crystal; space group; case; experiment; theory; remark; magnetic moment [μB/atom]
AgCrTe2; P-3m1; (11-20) surface, 6.3 Å film; -; PBEsol; -; 0.75
Tl₂VCS; No. 187; (112̄0) slab, 3.5 Å thick layer; -; PBEsol; -; 0.20
CoNiAg₂Cu₄; No. 6; -; -; r²SCAN; -; 0.33
Co4Ag3Pd; R-3m; -; -; PBEsol; -; 0.90
TiVO₄; No. 113; (100) slab, 9.1 Å thick layer; -; r²SCAN; -; 0.17
MnSe (manganese monoselenide); No. 225; -; -; PBE; not the ground state; 2.26
Ti3Co3SiGe2; P-6; -; -; PBE; -; 0.06
MnCo; Pm-3m; (110) surface, 6.0 Å film; -; PBEsol; -; 1.99
Heusler Co₂FeSi; -; -; saturation moment per atom 1.492 μB (L2_1 Heusler, 5 K, SQUID magnetometry); PBE; -; 1.33
BaMn₂Sb₂; No. 139; (101) slab, 4.2 Å thick layer; -; r²SCAN; not the ground state; 1.62
L10 iron platinum; No. 123; (101) slab, 8.7 Å thick layer; -; PBEsol; -; 1.65
KTiS2; R-3m; (11-20) surface, 3.7 Å film; -; PBEsol; -; 0.25